DFT results

compound	symmetry	system	observed	functional	remark	result
Au2MgS4	#88	-	-	DFT (PBEsol)	doubtful	ε∞ (isotropic average) 12.82; mean long-wavelength refractive index 3.581
C7Hf3Si4	#160	with the lattice vectors of Ti3Si4C7	-	DFT (PBEsol)	doubtful	ε∞ (isotropic average) 13.65; mean long-wavelength refractive index 3.695
BaPb2SnTe4	P4/mmm	-	-	r2SCAN meta-GGA	doubtful	ε∞ (isotropic average) 17.97; mean long-wavelength refractive index 4.239
AlGaMgS2SeTe	#1	-	-	DFT (PBEsol)	-	ε∞ (isotropic average) 6.253; mean long-wavelength refractive index 2.501
As2AuK4Rb	#166	-	-	DFT (PBEsol)	doubtful	ε∞ (isotropic average) 6.688; mean long-wavelength refractive index 2.586
SiS2	Fdd2	-	-	r2SCAN meta-GGA	-	ε∞ (isotropic average) 3.977; mean long-wavelength refractive index 1.994
KLi4NBr2	R-3m	-	-	r2SCAN+D4	-	ε∞ (isotropic average) 3.533; mean long-wavelength refractive index 1.880
S2Sn	#227	[001], [110] shear strain component = +1.8%	unstrained S2Sn (P-3m1): electronic permittivity 5.7 (along c), refractive index 2.16 (at 589 nm, least principal value)	DFT (PBEsol)	doubtful	ε∞ (isotropic average) 7.322; mean long-wavelength refractive index 2.706
Ag2Al2SSe3	C2	-	-	DFT (PBEsol)	doubtful	ε∞ (isotropic average) 7.074; mean long-wavelength refractive index 2.660
MgZn4O5	I-4m2	-	-	DFT (PBEsol)	doubtful	ε∞ (isotropic average) 4.664; isotropic average of the lattice thermal conductivity tensor at 300 K 29.14 W/(m K); phonon thermal conductivity perpendicular to the c-axis at 300 K 32.62 W/(m K); Tr(κL)/3 at 300 K with zero isotopic mass variance 31.43 W/(m K); mean long-wavelength refractive index 2.160
Cs5CuO2Te	#123	at a pressure of 1.5 GPa	-	r2SCAN meta-GGA	doubtful	ε∞ (isotropic average) 3.614; mean long-wavelength refractive index 1.901
ordered Mg0.25Cd0.25Hg0.5S	#6	-	-	SOGGA11	-	ε∞ (isotropic average) 5.539; mean long-wavelength refractive index 2.353
AlGeO8Sc3	#8	-	-	DFT (PBEsol)	-	ε∞ (isotropic average) 4.227; mean long-wavelength refractive index 2.056
Ga2Te3	#109	-	-	DFT (PBEsol)	doubtful	ε∞ (isotropic average) 8.335; mean long-wavelength refractive index 2.887
Au2Cs3I	#123	-	-	r2SCAN meta-GGA	-	ε∞ (isotropic average) 4.157; mean long-wavelength refractive index 2.039; birefringence (ne − no) -0.009
LuNbO4	#125	-	-	r2SCAN meta-GGA	-	ε∞ (isotropic average) 4.725; mean long-wavelength refractive index 2.174; birefringence (ne − no) 0.062